Computed values

In the lab, RhSn (P213) at ambient pressure shows a volume of 16.92 Å³/atom (diffraction). At the DFT-r2SCAN level, cubic intermetallic RhSn (space group P2_13) (pressure: 4.5 GPa) shows a volume per atom of 16.7 Å³/atom.
According to SevenNet-l3i5 (machine-learned potential), Ba3SrMg4 (space group P4/mmm) (-1.5% uniaxial strain along [001]) has a strain energy per atom of 0.342 meV per atom and a σ_uniaxial (tensile > 0) of -0.183 GPa.